With PBEsol, we obtain for Cu4ZrS4 [I-42m, #121] (-0.8% biaxial strain in the (110) plane) a static k value of 10.5.

With LDA, we obtain for PGaSO6 [P312, #149] a direction-averaged hole mass mh (harmonic mean) of 0.503 m_0.

Calculations on Ba3SnTi2O9 [P-3m1, #164] with HSE06 yield a calculated Eg^dir of 4.190 eV.

With r2SCAN, we obtain for Cu2CdSnSTe3 [Cm, #8] a mean interatomic distance between copper and its 4 nearest neighbouring atoms of 2.524 Å.

With r2SCAN, we obtain for ZnMnP [P4/nmm, #129] a mass per unit volume of 6.208 g/cm³, a mean NN distance of 2.374 Å, a lattice constant a of 3.741 Å, a lattice constant c of 5.782 Å and an average nearest-neighbor distance at the 9-coordinate Zn site of 2.639 Å.

Calculations on HfSn2S3Se3 [P3m1, #156] with rev-vdW-DF2 yield a direction-averaged hole mass mh (harmonic mean) of 0.319 m_0.

Calculations on LaRuNAs [P4/nmm, #129] with BEEF-vdW yield a formation energy per atom of -0.81 eV atom⁻¹.

Calculations on Ta2V2C3 [R3m, #160] with PET-MAD-S 1.6 (machine-learned potential) (remark: without LO-TO splitting) yield a highest Γ-point phonon frequency of 687 cm^-1.

Calculations on MnGaGe [P4/nmm, #129] (-2.4% uniaxial strain along [100]) with LDA yield a net magnetization of 0.66 μB per atom. When unstrained MnGaGe (P4/nmm) is measured, the saturation moment per atom is 0.5533 μB (4.2 K, saturation magnetization).

Calculations on Cs2BiOF5 [I4mm, #107] with r2SCAN yield a lowest Γ-point phonon frequency excluding acoustic modes (imaginary reported as negative) of 40.55 cm^-1.

With HSE06, we obtain for Mn3Pb [Pm-3m, #221] (remark: not the ground state) a calculated energy band gap of 0.00 eV.

With vdW-DF3-opt1, we obtain for Ca2La4CoNi3 [Cm, #8] (+1% biaxial strain in the (001) plane) a density of states within about 0.2 eV of the Fermi energy of 0.884 states/eV per atom.

With HSE06, we obtain for TaVMo2 [Cmmm] a formation energy per atom of -0.10 eV atom⁻¹.

With HSE06+D3, we obtain for Zr3S2Se4 [R3, #146] (at 0.5 GPa) a calculated energy band gap of 1.19 eV.

Calculations on CoAuBi3 [P21/m, #11] with PBEsol+DMFT yield a largest long-lived d-shell local moment in the paramagnetic state of 0.259 μ_B, a largest instantaneous d-electron local moment of 1.409 μ_B and a quasiparticle mass enhancement of 1.301.

With r2SCAN, we obtain for CaMg2Bi2 [P-3m1] (-1.5% biaxial strain in the (0001) plane) an average volume per atom of 29.4 A^3/atom. In experiments on unstrained CaMg2Bi2 (P-3m1), the volume is 29.76 Å³/atom (diffraction).

With PBEsol, we obtain for AgMn2InTe4 [I-42m, #121] a calculated Eg^dir of 1.096 eV.

Calculations on WTiN [C2/m, #12] with r2SCAN+SOC yield a density of states within about 0.2 eV of the Fermi energy of 0.573 states/eV per atom.

With HSE06+D3(BJ), we obtain for Po3TeCl4 [Cm, #8] an average volume per atom of 29.3 A^3/atom.

With HSE06, we obtain for Li7TaO6 [R3, #146] (+2.4% uniaxial strain along [0001]) a calculated Eg^dir of 6.299 eV.

With HSE06, we obtain for Ga3BP4 [P-4m2, #115] (+2.25% biaxial strain in the (001) plane, other dimensions held) a calculated energy band gap of 1.43 eV.

With r2SCAN, we obtain for Nb3W2Mo [Amm2] an average volume per atom of 16.7 A^3/atom.

Calculations on Pb2CdS3 [Immm, #71] (+1.5% biaxial strain in the (001) plane) with r2SCAN yield an average volume per atom of 25.0 A^3/atom.

With PET-OMat-S+D3(BJ) (machine-learned potential), we obtain for OsBiSb [Pmn21] an average volume per atom of 22.7 A^3/atom.

Calculations on SrLa2S2F4 [I4/mmm, #139] (+1% biaxial strain in the (001) plane) with PET-MAD-S 1.6 (machine-learned potential) (remark: without LO-TO splitting) yield a highest Γ-point phonon frequency of 370 cm^-1.

Calculations on Pd5CdAs [P4/mmm] with PET-MAD-S 1.6 (machine-learned potential) yield an average volume per atom of 16.1 A^3/atom.

Calculations on InGa5Sb6 [P-4m2] with r2SCAN yield a formation energy per atom of -0.22 eV atom⁻¹.

Calculations on LiSrAs [P-6m2, #187] with PBEsol+D3(BJ) yield an electron effective mass m* of 0.75 m_0.

With SevenNet-0 (machine-learned potential), we obtain for Cd2Mg3ZnS6 [Cm, #8] an elastic-constant Debye temperature TD of 289.6 K.

Calculations on AgHg2InS4 [I-42m] with mTASK yield a calculated energy band gap of 0.94 eV.

With LDA, we obtain for LiScAgAl [F-43m, #216] an aggregate compressional wave velocity VP of 5.874 km/s, a polycrystalline transverse sound velocity of 3.459 km/s and an elastic-constant Debye temperature TD of 453.7 K.

Calculations on AcLuS3 [Cmcm, #63] with HISS yield a lowest Γ-point phonon frequency excluding acoustic modes (imaginary reported as negative) of 54.59 cm^-1.